According to vdW-DF2, Pb2HfTiO6 (P4/mmm, No. 123) (remark: doubtful) has an electron band mass of 0.79 m₀.
At the GGA-PBEsol level, Hf3Pt2Si3 (Cmcm, No. 63) shows a calculated band gap of 0.00 eV.
According to WC, In2PSb (R-3m, No. 166) has a density of states within about 0.2 eV of the Fermi energy of 0.469 states/eV per atom and a mean Fermi speed of 8.094 10⁵ m/s.
At the GGA-PBE level, TaNb2PO10 (P4mm, No. 99) shows an orientationally averaged effective hole mass (harmonic average) of 1.502 m₀.
At the PET-MAD-S 1.6 (machine-learned potential) level, Ta5VC6 (Pmmm, No. 47) shows an E_f of -0.70 eV per atom.
At the GGA-PBE level, Na2HCl (R-3m, No. 166) (+0.5% equibiaxial strain in (10-10)) shows a calculated direct band gap of 4.055 eV.
According to GGA-PBEsol, LiAgCl2 (R-3m, No. 166) (+1.6% uniaxial deformation along [1-100]) has a volume of 18.5 Å^3/atom.
According to SevenNet-l3i5 (machine-learned potential), CaSrCuO3 (Imm2, No. 44) has an E_f of -2.12 eV per atom.
According to GGA-PBE, Ca4Fe3B2C3 (C2/m, No. 12) has an E_f of 0.11 eV per atom.
At the PET-OMat-S (machine-learned potential) level, Nb6PtAl (Pm-3) shows an E_f of -0.31 eV per atom.
According to PET-OMat-S (machine-learned potential), MgO2 (Fm-3m, No. 225) has a structural energy difference relative to the R-3m form of 500.6 meV atom⁻¹.
According to GGA-PBEsol, BaAl2HfO6 (P4/mmm, No. 123) (remark: doubtful: it includes the strain energy of another functional's geometry) has an E_f of -2.91 eV per atom.
At the LDA level, Cs2LiSbI6 (Fm-3m, No. 225) shows a volume of 38.9 Å^3/atom.
At the r²SCAN level, CdZn4Se5 (I-4m2) shows a calculated direct band gap of 1.460 eV. In experiments on Cd0.2Zn0.8Se (alloy, zincblende, F-43m), the band gap is 2.37 eV (film, 300 K, spectroscopic ellipsometry).
At the GGA-PBEsol level, MgZnO2 (Pm, No. 6) (remark: doubtful: it includes the strain energy of another functional's geometry) shows an E_f of -2.05 eV per atom.
According to r²SCAN, a sheet of VS2 (+1% biaxial strain in its plane) has a net magnetic moment μ of 0.33 μ_B/atom.
At the GGA-PBE level, YAgOSe (R3m) shows a calculated band gap of 0.16 eV.
According to MS2, Pt2Mo-type VNi2 (-1.5% biaxial strain in (100), no Poisson relaxation) (remark: doubtful: the average over energy may be far from the value at the Fermi level itself, and can even change the other way) has a density of states within about 0.2 eV of the Fermi energy of 0.831 states/eV per atom.
According to MACE-MPA-0+D3(BJ) (machine-learned potential), Hf3TiO8 (C222, No. 21) (+1% equibiaxial strain in (001)) has an E_strain of 1.652 meV atom⁻¹ and a mean in-plane stress σ∥ (positive = tensile) of 1.955 GPa.
According to PET-OMAD-S (machine-learned potential), 21R-SiC (R3m, No. 160) (shear strain of +2.25% between the [0001] and [1-100] directions) has an E_strain of 2.534 meV atom⁻¹ and a stress in shear of 3.456 GPa.
According to GGA-PBE, PbCd2F6 (I4/mmm, No. 139) (-1.5% equibiaxial strain in (001)) has a strain perpendicular to the (001) plane of 1.164 %.
At the PBE+D3(BJ) level, Mo4S4SeTe3 (Cm) (+0.8% biaxial strain in the (100) plane) (remark: doubtful: the gap is so narrow that the bands may be inverted) shows an orientationally averaged effective hole mass (harmonic average) of 1.473 m₀.
According to GFN1-xTB (tight binding), a nanosheet of W3S4Se2 has an electron band mass of 0.42 m₀.
According to GGA-PBEsol, KLiTa2S6 (R3, No. 146) has an orientationally averaged effective hole mass (harmonic average) of 0.973 m₀.
According to rev-vdW-DF2, SnReSe4 (P-6m2) (-0.8% biaxial strain in the (0001) plane) has a volume of 22.7 Å^3/atom.
According to SCAN, ScAuSi (P-6m2, No. 187) (remark: doubtful: the average over energy may be far from the value at the Fermi level itself, and can even change the other way) has a density of states within about 0.2 eV of the Fermi energy of 0.280 states/eV per atom.
At the LDA level, Hf3SSe5 (R3) (-1% biaxial strain in the (0001) plane) shows a calculated direct band gap of 1.115 eV.
At the r²SCAN+rVV10 level, Co10Pd5Ni (Pm, No. 6) shows a density of states within about 0.4 eV of the Fermi energy of 0.730 states/eV per atom, a spin polarization near the Fermi level of -66.80 % and a maximum spin magnetic moment on a single atom of 2.103 μ_B.
At the GGA-PBEsol level, SnSiO4 (Cmmm, No. 65) shows a lattice parameter a of 6.275 angstrom, a b lattice parameter of 6.437 angstrom, a lattice parameter c of 2.956 angstrom, a volumetric mass density of 5.862 g/cm3 and an avg. NN distance rNN of 1.839 angstrom.
At the PET-OMat-S (machine-learned potential) level, L10 NiCu shows a volume of 11.2 Å^3/atom.
At the PET-OMAD-S (machine-learned potential) level, Ti4C3N (Pm-3m, No. 221) shows a speed of sound (longitudinal, polycrystalline) of 9.701 km s⁻¹, an aggregate shear-wave velocity VS of 5.696 km s⁻¹ and a Debye temperature ΘD from the average sound velocity of 881.0 K.
According to GGA-PBE, Sn2CGe (P3m1, No. 156) has a bulk modulus B0 of 62 GPa.